Task: estimate the PBE+D3 result for CdZn5S5Se (P3m1) (remark: without LO-TO splitting).
Answer: top zone-centre optical mode 367 cm^-1

Task: estimate the DFT (PBE) result for Au2Se3 (Fdd2) (remark: without LO-TO splitting).
Answer: top zone-centre optical mode 220 cm^-1

Q: What does GFN1-xTB (tight binding) give for CuAg3Cl4 (P-43m) (remark: without LO-TO splitting)?
A: The top zone-centre optical mode is 246 cm^-1.

Task: estimate the SevenNet-l3i5 (machine-learned potential) result for Al3PAsSb (P3m1) (remark: without LO-TO splitting).
Answer: top zone-centre optical mode 389 cm^-1

Q: What does RPBE give for C3Si (P-4m2) (+1% equibiaxial strain in (001)) (remark: without LO-TO splitting)?
A: The top zone-centre optical mode is 1015 cm^-1.

Task: estimate the PET-OMat-S (machine-learned potential) result for CsCu4As3 (P4/mmm) (remark: without LO-TO splitting).
Answer: top zone-centre optical mode 210 cm^-1

Q: What does PET-MAD-S 1.6+D3(BJ) (machine-learned potential) give for ordered InSe0.5S0.5 (P63mc) (remark: without LO-TO splitting)?
A: The top zone-centre optical mode is 283 cm^-1.

Q: What does DFT (PBE) give for ordered Si0.5Ge0.5 (Imm2) (under biaxial strain of +2% in the (001) plane, other dimensions fixed) (remark: without LO-TO splitting)?
A: The top zone-centre optical mode is 442 cm^-1.
Experiment gives Si0.5Ge0.5 (diamond-type random alloy, Fd-3m) a highest zone-centre phonon of 490 cm⁻¹ (film, 300 K, Raman scattering).

Q: What does MACE-MPA-0 (machine-learned potential) give for Ir2CoNi5Si8 (Pm) (remark: without LO-TO splitting)?
A: The top zone-centre optical mode is 397 cm^-1.

Task: estimate the PET-OMat-S (machine-learned potential) result for Sc2YGaN4 (Pmmm) (with the lattice vectors of Sc2InGaN4) (remark: without LO-TO splitting).
Answer: top zone-centre optical mode 603 cm^-1

Task: estimate the DFT-LDA result for Sn3SSeTe (P3m1) (remark: without LO-TO splitting).
Answer: top zone-centre optical mode 200 cm^-1

Task: estimate the PBE+D3(BJ) result for HfPtS4 (P2/m) (-4.5% uniaxial deformation along [001]) (remark: without LO-TO splitting).
Answer: top zone-centre optical mode 355 cm^-1